First-principles data

At the HISS level, a freestanding sheet of In₃Ga₃STe₅ [Cm] (2-layer) (remark: doubtful) shows an E_vac − E_VBM of 5.68 eV.

According to r²SCAN+D4, a sheet of orthorhombic Sb2Se3 [Pnma] (2 layers) has an E_vac − E_VBM of 5.18 eV. Experimentally, Sb2Se3 (orthorhombic, Pbnm setting, Pnma) has an ionisation energy of 5.13 eV ((100) face, XPS valence band edge and secondary electron cut-off).